α-dicobalt silicide (spin polarisation off) was studied in DFT (PBE), where its unit-cell parameter a equals 4.869 Å, its length of lattice vector b equals 3.701 Å, its c-axis lattice parameter equals 7.053 Å, its mass density equals 7.625 g/cm³ and its mean distance to the closest neighbouring atom equals 2.304 Å. Measurements on Co2Si (Pnma) find a = 4.918, b = 3.738, c = 7.109 Å (diffraction, on the paper's own axes) and a density of 7.28 g/cm³ (273 K).

Within r2SCAN meta-GGA, orthorhombic Sc5YN6 (space group Pmmm) ((001)-plane biaxial strain: -1%) is found to have a unit-cell parameter a of 3.200 Å, a length of lattice vector b of 4.545 Å, a c-axis lattice parameter of 9.767 Å, a mass density of 4.649 g/cm³, a mean distance to the closest neighbouring atom of 2.250 Å and a min. N–1NN distance of 2.232 Å.

Within DFT (PBE), rhombohedral ordered Hf0.4Zr0.6O2 (space group R-3m) (at p = 7.5 GPa) is found to have a unit-cell parameter a of 3.571 Å, a c-axis lattice parameter of 43.74 Å, a mass density of 8.152 g/cm³, a mean distance to the closest neighbouring atom of 2.180 Å, a min. Zr–1NN distance of 2.190 Å and a longest Zr–neighbour distance in the first coordination sphere of 2.202 Å.

Within DFT (PBEsol), rhombohedral Ir3CaSrO8 (space group R3m) is found to have a unit-cell parameter a of 6.300 Å, a c-axis lattice parameter of 15.15 Å, a mass density of 7.960 g/cm³ and a mean distance to the closest neighbouring atom of 2.057 Å.